When orthorhombic Au3Pb2 (No. 43) is calculated with r2SCAN+rVV10, the average volume per atom is 22.4 Å^3/atom.

When orthorhombic YFeH4 (No. 63) is calculated with r2SCAN+rVV10, the average volume per atom is 8.1 Å^3/atom.

We ran r2SCAN+rVV10 on orthorhombic Ga3O3N (No. 44) and found that its average volume per atom is 10.2 Å^3/atom.

When Cu7AuP16 (P1) is calculated with DFT-r2SCAN, the average volume per atom is 16.3 Å^3/atom.

When monoclinic HgNi3O6 (No. 12) is calculated with DFT-r2SCAN, the average volume per atom is 12.2 Å^3/atom.

When Zr4SiTe2 (I4/mcm) is calculated with DFT-r2SCAN, the average volume per atom is 22.4 Å^3/atom.

We ran r2SCAN+rVV10 on orthorhombic Cs2GeTe3 (No. 36) and found that its average volume per atom is 51.2 Å^3/atom.

We ran r2SCAN+rVV10 on rhombohedral Bi14Te13S8 (No. 146) and found that its average volume per atom is 31.6 Å^3/atom.

When rhombohedral CsTlO2 (No. 166) is calculated with vdW-DF-cx, the average volume per atom is 18.1 Å^3/atom.

We ran r2SCAN+rVV10 on trigonal Ca2Ga3Ge (No. 156) and found that its average volume per atom is 22.4 Å^3/atom.

When orthorhombic Ca3Rh2P2 (No. 57) is calculated with DFT-r2SCAN, the average volume per atom is 19.8 Å^3/atom.

We ran DFT-r2SCAN on bcc Nb (without spin polarization) and found that its average volume per atom is 18.0 Å^3/atom. In experiments on Nb (Im-3m), the volume is 18.56 Å³/atom (diffraction).

When tetragonal BaMg4Ge2 (No. 136) is calculated with DFT-PBEsol, the average volume per atom is 23.7 Å^3/atom.

When Ag7Zn(P2O7)4 (C2) is calculated with DFT-HSE06, the average volume per atom is 12.6 Å^3/atom.

We ran DFT-r2SCAN on tetragonal HfZr4TiSi4 (No. 83) and found that its average volume per atom is 18.1 Å^3/atom.

We ran DFT-r2SCAN on tetragonal Sr3AlHO4 (No. 140) and found that its average volume per atom is 14.1 Å^3/atom.

When rhombohedral ScGa15As12P4 (No. 160) is calculated with r2SCANh, the average volume per atom is 22.3 Å^3/atom.

We ran r2SCAN+rVV10 on cubic Pd (No. 225) and found that its average volume per atom is 14.8 Å^3/atom. When it is measured, the volume is 14.71 Å³/atom (diffraction).

When anatase TiO2 (No. 141) is calculated with r2SCAN+U, the average volume per atom is 11.5 Å^3/atom. When it is measured, the volume is 11.36 Å³/atom (diffraction).

When orthorhombic BaCa2Au4 (No. 71) is calculated with DFT-r2SCAN, the average volume per atom is 26.6 Å^3/atom.

We ran r2SCAN+rVV10 on tetragonal Sr2CeTi2O7 (No. 139) and found that its average volume per atom is 12.8 Å^3/atom.

When orthorhombic ZrCoZn (No. 74) is calculated with DFT-r2SCAN, the average volume per atom is 15.3 Å^3/atom.

When CuAu-ordered InGaSb2 (P-4m2) is calculated with r2SCANh, the average volume per atom is 31.7 Å^3/atom.

We ran r2SCAN+rVV10 on BiNbO4 (Pnna) and found that its average volume per atom is 13.8 Å^3/atom. Measurements on it find a volume of 13.83 Å³/atom (diffraction).